Simulation summary

Task: estimate the r²SCAN+rVV10 result for monoclinic Nb7O14I8 in No. 12 (no spin).
Answer: volume 23.9 Å³/atom

Q: What does r²SCAN give for tetragonal aluminium phosphate in No. 82?
A: The volume is 15.4 Å³/atom.
When it is measured, the volume is 12.94 Å³/atom (diffraction).